Computed values

We ran r²SCAN on LiHgBiF6 (space group P3) (-0.5% axial strain in the [0001] direction) and found that its average transverse strain is 0.210 %.

When Cr3Si-type Nb3Si (-0.5% axial strain in the [110] direction) is calculated with DFT-LDA, the calculated band gap is 0.00 eV. As measured, unstrained Nb3Si (Pm-3n) has a band gap of 0 eV (a metal, no gap).

When MgMnPt2 (space group Pmmm) (at 4.5 GPa) is calculated with HSE, the total magnetic moment per atom is 0.00 Bohr magnetons per atom.

When HfNbRuZn (space group I4/mmm) is calculated with optB88-vdW, the cell volume per atom is 16.8 A^3/atom.